First-principles data

Compound, Space group, System, experiment, Functional, Remark, Result
α-CuAlCl4, -, +1.5% shear strain between [001] and [110], -, PBEsol, -, total (electronic + ionic) dielectric constant 5
monoclinic ordered W0.75Mo0.25Si2, P2/m, -, -, PBEsol, -, d_min(W–first shell) 2.601 Å; first-shell W bond distance (max.) 2.619 Å
rhombohedral ordered Sn0.125Ge0.125Si0.75, R3m, -, -, HSE06, -, calculated direct band gap 0.845 eV
tetragonal Ba2RuTaO6, P4/mmm, -, -, LDA, doubtful, c-axis length 7.943 Å
tetragonal CsPbIBr2, P4/mmm, on the lattice of CsPbICl2, -, r2SCAN, -, mean NN distance 3.152 Å; mean Br-site bond distance (CN = 2) 2.848 Å
trigonal TiSe2, P-3m1, on the lattice of HfSe2, -, PBE+D3(BJ), doubtful, density of states within about 0.2 eV of the Fermi energy 0.262 states/eV per atom
cubic ordered ZnSe0.75S0.25, Pm-3m, -, -, PBE, -, ΔH_f -0.4 eV/atom
body-centered cubic Co, -, -, Co (Fm-3m): volume = 11.13 Å³/atom (diffraction), MACE-MPA-0 (machine-learned potential), -, V/N 11 Å3/atom